Bulk modulus: calculated and measured

HP-Bi2O3
- calculated, DFT (r2SCAN): 42 GPa
- calculated, r²SCAN+rVV10: 52 GPa
- lab: 32.8 GPa (equation of state from high-pressure diffraction)

hübnerite (MnWO4)
- calculated, PBE0: 135 GPa
- calculated, LDA, under hydrostatic pressure: 147 GPa
- calculated, hybrid DFT (HSE06): 134 GPa
- calculated, DFT (LDA): 149 GPa
- calculated, r²SCAN+rVV10: 145 GPa
- calculated, DFT (r2SCAN): 139 GPa
- calculated, DFT-PBEsol: 135 GPa
- calculated, DFT-PBE: 119 GPa
- lab: 131 GPa (single crystal, high-pressure single-crystal diffraction of Macavei and Schulz)

3R-NbS2
- calculated, optPBE-vdW: 44.53 GPa
- calculated, rVV10: 51.4 GPa
- calculated, rev-vdW-DF2: 53.8 GPa
- calculated, HSE06+D3(BJ): 63.76 GPa
- calculated, r²SCAN+D3(BJ): 52.86 GPa
- calculated, DFT (LDA): 61.94 GPa
- calculated, PBE+D3(BJ): 56.51 GPa
- calculated, r²SCAN+rVV10: 51 GPa
- lab: 57 GPa (3-layer polytype, powder X-ray diffraction in a diamond anvil cell to 14 GPa)

RuBr3 (Pmmn)
- calculated, r²SCAN+rVV10: 19.4 GPa
- lab: 14 GPa (beta, chain structure with Ru-Ru dimers, 300 K, high-pressure synchrotron powder XRD)